First-principles data

PET-MAD-S 1.6 (machine-learned potential) predicts that monoclinic ordered Sn0.5Ge0.5C (Cm) (+1% equibiaxial strain in (001), other strain components zero) has an E_strain of 3.583 meV/atom and a mean in-plane stress σ_∥ (positive = tensile) of 4.007 GPa.
DFT-PBE gives rhombohedral Ni3SO6 (R3) ((0001)-plane biaxial strain: -0.75%) (remark: not the ground state) a maximum atom-resolved spin moment of 1.580 Bohr magnetons, an E_strain of 1.239 meV/atom and a mean in-plane stress σ_∥ (positive = tensile) of -2.812 GPa.
Measurements on unstrained CdF2 (Fm-3m) find a highest zone-centre phonon of 315 cm⁻¹ (300 K, Raman scattering). DFT-PBE gives cotunnite-type CdF2 (with the lattice vectors of CaF2) (remark: without LO-TO splitting) a maximum zone-center phonon frequency (no LO-TO splitting) of 376 1/cm.
When unstrained ZnO (P63mc) is measured, the density is 5.6 g/cm³ (pigment). When unstrained ZnO (wurtzite, P63mc) is measured, a = 3.25, c = 5.21 Å (300 K). DFT-PBE gives wurtzite ZnO (P63mc) (-2% uniaxial strain along [0001]) a lattice parameter along the a axis of 3.308 Å, a c of 5.200 Å, a theoretical density of 5.485 g/cc, a mean NN distance of 2.000 Å, a shortest Zn–neighbor distance in the first coordination shell of 2.000 Å and a d_max from Zn to its first coordination shell of 2.006 Å.
DFT-r2SCAN gives Sc2InAlO6 (R3) a m_h* (harmonic average over directions) of 1.789 m_0.
GW (G₀W₀@LDA) gives LiNaO (P4/nmm) a theoretical band gap E_g of 5.96 eV.
When Al2O3 (α (corundum), R-3c) is measured, the density is 3.97 g/cm³ (298 K). DFT-PBEsol predicts that rhombohedral Al2O3 (R3m) has a theoretical density of 3.708 g/cc, a mean NN distance of 1.870 Å, a lattice parameter along the a axis of 3.020 Å, a c of 17.34 Å and a shortest interatomic distance involving Al of 1.744 Å.
PBE+D3(BJ) gives trigonal WSSe (P3m1) a lattice parameter along the a axis of 3.215 Å, a c of 24.92 Å, a theoretical density of 8.779 g/cc, a mean NN distance of 2.462 Å, a shortest W–neighbor distance in the first coordination shell of 2.412 Å and a d_max from W to its first coordination shell of 2.532 Å.
DFT-PBEsol predicts that trigonal TiSiC2 (P3m1) (remark: doubtful: the k-points may have missed a band edge, or a crossing of bands) has an effective mass of electrons of 0.85 m_0.
DFT-PBE gives trigonal ordered Mo0.5W0.5Sb (P-3m1) (with the lattice vectors of CrWSb2) a mean NN distance of 2.763 Å and a ⟨d⟩ from the Mo site to its 8 NNs of 2.818 Å.
Experiment gives KTa0.5Nb0.5O3 (alloy) a band gap of 3.6 eV. DFT (LDA) gives orthorhombic K2TaNbO6 (Amm2) a theoretical band gap E_g of 1.77 eV.
DFT-r2SCAN predicts that monoclinic CdFeSSe (Cm) has a magnetic moment of 0.00 μB/atom.
DFT-r2SCAN gives tetragonal CuCl2 (P4/mmm) a Fermi velocity averaged over the Fermi surface of 4.760 10⁵ m/s.
RPBE predicts that tetragonal HfTiCu2Ge2 (I4mm) has a theoretical band gap E_g of 0.00 eV.
Experiment gives ZrS2 (P-3m1) an electronic permittivity of 9.23 (in the basal plane, infrared reflectivity). DFT-PBE predicts that tetragonal ZrS2 (P42/nmc) (remark: doubtful) has a mean high-frequency relative permittivity of 13.84.
MACE-MPA-0 (machine-learned potential) predicts that monoclinic ordered NiSi0.25Ge0.75 (Pm) ((001)-plane biaxial strain: +2%) has a V/N of 13.5 Å³/atom.